SrPdO3 (P63mc)
functional: LDA
average high-frequency dielectric constant: 5.697
long-wavelength refractive index n$_{∞}$ averaged over polarisation directions: 2.387

ordered PtSi$_{0.5}$Ge$_{1.5}$ (P3m1), fixed Sn$_{2}$SiGe$_{3}$ cell
functional: PET-OMat-S (machine-learned potential)
remark: doubtful: a control may not isolate what it is meant to, or may not be quite as described
min. optical phonon freq. at Γ (imag. as negative): 14.31 cm^-1

hcp Cu (P63/mmc)
functional: r2SCAN
remark: doubtful: two programs disagree under PBEsol
stiffness matrix element C11: 243.8 GPa
ν$_{VRH}$: 0.343
polycrystalline longitudinal elastic wave velocity v$_{l}$: 5.078 km/s
measured: Cu (Fm-3m): longitudinal speed of sound = 5 km/s (298 K); Cu (phase not stated): Poisson's ratio = 0.35 (rolled, annealed)

SnGeTiO6 (P312)
functional: MACE-MPA-0+D3(BJ) (machine-learned potential)
enthalpy of formation: -2.29 eV per atom

InGe$_{2}$Sb (I$\bar{4}$2d)
functional: HSE06
mean atomic volume: 29.2 Å3/atom

TiZr2S2Se4 (C2/m)
functional: r2SCAN
computed E$_{gap}$: 0.40 eV

HfVGa (P4/nmm)
functional: PBEsol
mean atomic volume: 16.3 Å3/atom

CsK4CuO2Se (P4/mmm)
functional: r2SCAN
computed minimum direct band gap: 1.471 eV

TaNb (Cmme), on the lattice of TaW
functional: HSE06
DOS within ~0.2 eV of E$_{F}$: 1.092 states/eV per atom
mean Fermi speed: 5.310 10⁵ m/s

In5P4Sb (I-4m2)
functional: N12
mean atomic volume: 26.7 Å3/atom

delta-Sb$_{2}$Te, +0.8% strain applied along the [1$\bar{1}$00] axis
functional: r2SCAN+D3(BJ)
mean atomic volume: 31.8 Å3/atom

BaCuSb (P$\bar{6}$m2)
functional: CAM-B3LYP
computed E$_{gap}$: 2.74 eV

hcp silver
functional: PET-OMat-S (machine-learned potential)
mean atomic volume: 17.9 Å3/atom
measured: volume = 17.81 Å³/atom (diffraction)

La$_{2}$CuAuZn$_{4}$SnGe (Amm2)
functional: PBEsol
mean atomic volume: 19.8 Å3/atom

Mg$_{3}$Zn$_{3}$S$_{2}$Te$_{3}$Se (Cm), -2% strain applied along the [010] axis
functional: N12-SX
computed E$_{gap}$: 2.46 eV

Ni2CuAl (P4/mmm)
functional: PET-OMat-S (machine-learned potential)
incompressibility: 170 GPa

Ti$_{4}$CdC$_{2}$P (P$\bar{6}$m2)
functional: r2SCAN
mean atomic volume: 13.8 Å3/atom

ZnAl$_{2}$SiO$_{6}$ (R3)
functional: PBEsol
enthalpy of formation: -2.65 eV per atom

Au$_{5}$BiF$_{8}$ (C2/m)
functional: r2SCAN
average nearest-neighbor distance at the 6-coordinate Au site: 2.591 angstrom

LaMnFeSn$_{2}$ (I$\bar{4}$m2)
functional: r2SCAN
remark: not the ground state; without LO-TO splitting
highest optical phonon frequency at Γ: 205 cm^-1

LiNbRhGa (F-43m)
functional: MS1
hole effective mass m$_{h}$* harmonically averaged over directions: 0.279 mₑ

ordered Ba$_{0.75}$Sr$_{0.25}$O$_{2}$ (Imm2)
functional: HSE06
remark: doubtful
hole effective mass m$_{h}$* harmonically averaged over directions: 2.221 mₑ

ordered Cd$_{0.25}$Hg$_{0.75}$Te (P$\bar{4}$3m)
functional: PBEsol
direction-averaged lattice contribution to the thermal conductivity at 300 K: 1.484 W m-1 K-1
isotopically pure lattice thermal conductivity κ$_{pure}$ at 300 K, averaged over x, y and z: 1.489 W m-1 K-1

Au2AgAl (P4/mmm)
functional: MS1
mean atomic volume: 16.3 Å3/atom